Computed values

With HSE06+BSE, we obtain for orthorhombic Ca1 Mg1 S1 Se1 (Amm2, #38) (-3.6% uniaxial strain along [010], other dimensions held) a binding energy E<sub>b</sub> of the lowest-energy direct exciton of 0.431 eV and a refractive index n at 589 nm with electron-hole interaction of 2.438. With DFT-HSE06, we obtain for hexagonal As1 Ni1 Pd1 (P-62m, #189) a density of electronic states g(E) within roughly 0.2 eV on either side of the Fermi level of 0.346 states/eV per atom. With DFT-r2SCAN, we obtain for orthorhombic Bi1 Cd1 Ge1 P1 (I2<sub>1</sub>2<sub>1</sub>2<sub>1</sub>, #24) a V/N of 27.9 Å³ per atom. Experimentally, Si0.5Ge0.5 (diamond-type random alloy, Fd-3m) has a highest zone-centre phonon of 490 cm⁻¹ (film, 300 K, Raman scattering). With GFN1-xTB (tight binding), we obtain for zincblende SiGe (+2.25% uniaxial strain along [110]) (remark: without LO-TO splitting) a top zone-centre optical mode of 333 1/cm. With DFT-PBEsol, we obtain for orthorhombic Br1 Cl5 Fr2 Mn2 (Amm2, #38) (remark: not the ground state) a calculated E<sub>gap</sub> of 0.99 eV. With DFT-HSE06, we obtain for tetragonal hafnium(IV) silicate (HfSiO<sub>4</sub>) (I4<sub>1</sub>/amd, #141) a calculated minimum direct band gap of 7.136 eV. With DFT-PBEsol, we obtain for Ta2ZrGe6 (C222) (remark: without LO-TO splitting) a top zone-centre optical mode of 269 1/cm. With PBEsol+DMFT, we obtain for BaVNiSb2 (I-4m2) a largest persistent d-electron local moment in the paramagnet of 1.617 Bohr magnetons, a largest unscreened (instantaneous) d-shell local moment of 2.492 Bohr magnetons and a quasiparticle mass renormalisation of 2.886. Calculations on tetragonal B1 Cl1 (P4<sub>2</sub>/nmc, #137) (at 0.5 GPa) with r2SCAN+D3(BJ) yield a lowest optical-branch frequency at the BZ center (negative for an imaginary mode) of 33.62 1/cm. With DFT-r2SCAN, we obtain for trigonal Cs1 F6 Rb1 Te1 (P3, #143) (-1% biaxial strain in the (0001) plane) an ε<sub>zz</sub> (z normal to the (0001) plane) of 1.082 %. With DFT-HSE06, we obtain for monoclinic Au1 Ga1 S1 Te1 (Cc, #9) (remark: without LO-TO splitting) a top zone-centre optical mode of 381 1/cm. Calculations on monoclinic Cd1 Ga1 In1 Se2 Te2 (C2, #5) (at 4 GPa) with AK13 yield an average high-frequency dielectric constant of 6.905 and a polarization-averaged long-wavelength refractive index of 2.628. With DFT-PBEsol, we obtain for hexagonal Cu1 Ge1 Y1 (P6<sub>3</sub>mc, #186) a calculated E<sub>gap</sub> of 0.00 eV. With DFT-r2SCAN, we obtain for hexagonal In1 K1 O2 (P6<sub>3</sub>/mmc, #194) (-1% biaxial strain in the (11-20) plane) an E<sub>strain</sub> of 1.765 meV per atom and an average of the two in-plane principal stresses (tension taken as positive) of -1.979 GPa. In the lab, Zn2SiO4 (willemite, R-3) shows a band gap of 5.4 eV. With Hartree-Fock, we obtain for zinc orthosilicate-II a calculated minimum direct band gap of 13.85 eV. With DFT (LDA), we obtain for rhombohedral Ge1 Te3 V1 (R-3, #148) (on the lattice of GeCrTe3) a net magnetization of 0.40 μB per atom. Calculations on trigonal Ba1 Mn1 O6 W1 (P312, #149) (+1% uniaxial strain along [11-20]) with DFT-r2SCAN yield a largest local spin magnetic moment μ<sub>spin</sub> of 2.655 Bohr magnetons, an E<sub>strain</sub> of 0.638 meV per atom and an applied uniaxial stress (σ > 0 for tension) of 1.427 GPa. With DFT-PBEsol, we obtain for tetragonal Al1 In2 Sb3 (I-4m2, #119) a G<sub>Hill</sub> of 23.06 GPa, a Young's modulus E in the Hill approximation of 59.26 GPa, a C<sub>11</sub> of 81.55 GPa, a C<sub>12</sub> of 21.42 GPa and a C<sub>13</sub> of 35.43 GPa. In the lab, Pd1 Sn2 (I41/acd) shows a volume of 21.37 Å³/atom (diffraction). Calculations on cubic Pd1 Sn2 (Fm-3m, #225) with PET-OMat-S (machine-learned potential) yield a V/N of 23.6 Å³ per atom. With B3PW91, we obtain for monoclinic Hg2 Mg1 S3 (Cc, #9) (+3.6% uniaxial strain along [010]) a calculated E<sub>gap</sub> of 1.81 eV. Calculations on triclinic P3 Pb1 Sb1 Sn2 Zn1 (P1, #1) with DFT-r2SCAN yield a lattice parameter a of 6.010 angstrom, a unit-cell parameter b of 6.188 angstrom, a cell parameter along the c axis of 6.887 angstrom, a crystallographic density D<sub>x</sub> of 5.479 g/cm^3, an avg. NN distance r<sub>NN</sub> of 2.537 angstrom and a minimum distance from Pb to its nearest neighbors of 2.837 angstrom. Calculations on orthorhombic Ge1 Hf1 O8 Pb2 (Pmmm, #47) (on the lattice of HfSn2GeO8) with CAM-B3LYP yield a calculated minimum direct band gap of 5.329 eV. Calculations on LaFClI (R3m) (-1.5% biaxial strain in the (0001) plane) with HSE06+D3 yield a calculated minimum direct band gap of 4.084 eV, an E<sub>strain</sub> of 5.339 meV per atom and an average of the two in-plane principal stresses (tension taken as positive) of -1.960 GPa. Experimentally, ZnMoO4 (P-1) has a density of 4.34 g/cm³. Calculations on tetragonal zinc molybdenum oxide (ZnMoO<sub>4</sub>) (I4<sub>1</sub>/a, #88) with DFT-r2SCAN yield a crystallographic density D<sub>x</sub> of 5.549 g/cm^3, an avg. NN distance r<sub>NN</sub> of 1.827 angstrom, a lattice parameter a of 4.789 angstrom, a cell parameter along the c axis of 11.76 angstrom and a mean distance between the zinc site and the 8 closest atoms of 2.317 angstrom. With DFT-PBEsol, we obtain for orthorhombic O3 Sr1 (Aea2, #41) a m<sub>e</sub>* of 1.23 m_0. Calculations on tetragonal Ag1 Ga1 Mg2 Se4 (I-42m, #121) with PET-OMAD-S (machine-learned potential) yield a G<sub>Hill</sub> of 16.30 GPa, a Young's modulus E in the Hill approximation of 44.16 GPa, a C<sub>11</sub> of 65.53 GPa, a C<sub>12</sub> of 44.96 GPa, a C<sub>13</sub> of 43.29 GPa and a C<sub>33</sub> of 62.37 GPa. With MS-B86bl, we obtain for In4Se3S (Pm) (remark: doubtful: it includes the strain energy of another functional's geometry) a mixing enthalpy with respect to R-3m InS and R-3m InSe of 2.366 meV per atom. Calculations on L21 TiCu<sub>2</sub>Al (-1.5% uniaxial strain along [110]) with DFT-HSE06 yield a density of electronic states g(E) within roughly 0.2 eV on either side of the Fermi level of 0.330 states/eV per atom, a Fermi-surface average of v<sub>F</sub> of 6.498 10⁵ m/s, an E<sub>strain</sub> of 1.466 meV per atom and an applied uniaxial stress (σ > 0 for tension) of -2.228 GPa. As measured, PtN2 (Pa-3) has a highest zone-centre phonon of 891 cm⁻¹ (Raman). Calculations on PtN2 (Pa-3) with DFT-r2SCAN (remark: without LO-TO splitting) yield a top zone-centre optical mode of 903 1/cm. Calculations on orthorhombic Cd3 Mg1 Se1 Te3 (Pmm2, #25) (-1% uniaxial strain along [010]) with PET-MAD-S 1.6 (machine-learned potential) yield an E<sub>strain</sub> of 0.405 meV per atom and an applied uniaxial stress (σ > 0 for tension) of -0.399 GPa. Calculations on Sc2YAl2N5 (R-3m) with PET-MAD-S 1.6 (machine-learned potential) (remark: without LO-TO splitting) yield a top zone-centre optical mode of 736 1/cm. Calculations on tetragonal Au2 Hg1 Pb1 Te4 (I-42m, #121) with DFT-r2SCAN yield a density of electronic states g(E) within roughly 0.2 eV on either side of the Fermi level of 0.349 states/eV per atom.